According to PBE, Cs₂N₂SeZn₃ (P6/mmm, no. 191) (remark: doubtful) has a c-axis length of 7.088 Å.
At the PBE+D3(BJ) level, AsFTa (P3m1, no. 156) (remark: doubtful) shows a c-axis length of 6.642 Å.
According to r²SCAN, Cl₂Li₅PS₄ (Amm2, no. 38) (+0.5% biaxial strain parallel to (001)) (remark: doubtful) has a c-axis length of 5.920 Å.
According to PBEsol, CdCl₄Zn (I-4, no. 82) (-1.5% biaxial strain parallel to (100)) has a c-axis length of 10.38 Å, a ρ_calc of 3.224 g cm⁻³, an average nearest-neighbour interatomic distance of 2.297 Å, a minimum distance from Zn to its nearest neighbors of 2.262 Å and a distance from Zn to its farthest first-shell neighbor of 2.263 Å.
At the LDA level, Co₃Ni₂Si₁₀ (R-3m, no. 166) (-1.5% biaxial strain parallel to (11-20)) shows a c-axis length of 45.30 Å, a ρ_calc of 5.221 g cm⁻³, an average nearest-neighbour interatomic distance of 2.251 Å, a minimum distance from Si to its nearest neighbors of 2.227 Å, a distance from Si to its farthest first-shell neighbor of 2.650 Å and a (11-20) out-of-plane strain of 1.166 %.
According to PBE, Na3AsS4 (P-421c) (+1.2% biaxial strain in the (100) plane) has a c-axis length of 7.296 Å, a ρ_calc of 2.446 g cm⁻³, an average nearest-neighbour interatomic distance of 2.470 Å, a minimum distance from As to its nearest neighbors of 2.204 Å, a distance from As to its farthest first-shell neighbor of 2.205 Å and a (100) out-of-plane strain of -0.680 %. Measurements on unstrained Na3AsS4 (P-421c) find a = 7.041, c = 7.142 Å (298 K, powder XRD).
According to PBEsol, alpha-molybdenum monoboride (+1% uniaxial strain parallel to [100]) has a c-axis length of 16.86 Å, a ρ_calc of 8.670 g cm⁻³, an average nearest-neighbour interatomic distance of 2.089 Å, a minimum distance from B to its nearest neighbors of 1.860 Å, a distance from B to its farthest first-shell neighbor of 1.877 Å and an average strain perpendicular to the loading direction of -0.259 %. In the lab, unstrained MoB (tetragonal, I41/amd) shows a = 3.11, c = 16.95 Å. In the lab, unstrained MoB (α, I41/amd) shows a density of 8.65 g/cm³.
According to PBEsol, BiGe₂Nb₂Sb (P4mm, no. 99) (-1.6% biaxial strain parallel to (100)) has a c-axis length of 8.150 Å, a ρ_calc of 9.689 g cm⁻³, an average nearest-neighbour interatomic distance of 2.740 Å, a minimum distance from Ge to its nearest neighbors of 2.639 Å, a distance from Ge to its farthest first-shell neighbor of 2.729 Å and a (100) out-of-plane strain of 1.274 %.
According to PBEsol, CdPbSSe (R3m) (-1% biaxial strain in the (10-10) plane) has a c-axis length of 19.71 Å, a ρ_calc of 7.559 g cm⁻³, an average nearest-neighbour interatomic distance of 2.797 Å, a minimum distance from S to its nearest neighbors of 2.715 Å, a distance from S to its farthest first-shell neighbor of 2.954 Å and a (10-10) out-of-plane strain of 1.089 %.
According to PBE, MgAu2SiO4 (P-3m1) (remark: doubtful) has a c-axis length of 15.54 Å.
At the PBEsol level, Al₄Sr (I4/mmm, no. 139) (+1.6% biaxial strain parallel to (100)) shows a c-axis length of 11.38 Å, a ρ_calc of 2.928 g cm⁻³, an average nearest-neighbour interatomic distance of 2.800 Å, a minimum distance from Sr to its nearest neighbors of 3.389 Å, a distance from Sr to its farthest first-shell neighbor of 3.642 Å and a (100) out-of-plane strain of -1.440 %. Experimentally, unstrained Al4Sr (I4/mmm) has a = 4.45, c = 11.187 Å (single crystal, single-crystal X-ray diffraction) and a density of 2.948 g/cm³ (X-ray density).
According to PBEsol, Co₅Fe₉Ni₂ (P4/mmm, no. 123) (-1.2% uniaxial strain parallel to [100]) has a c-axis length of 5.673 Å, a ρ_calc of 8.637 g cm⁻³, an average nearest-neighbour interatomic distance of 2.422 Å, a minimum distance from Fe to its nearest neighbors of 2.417 Å, a distance from Fe to its farthest first-shell neighbor of 2.435 Å and an average strain perpendicular to the loading direction of 0.488 %.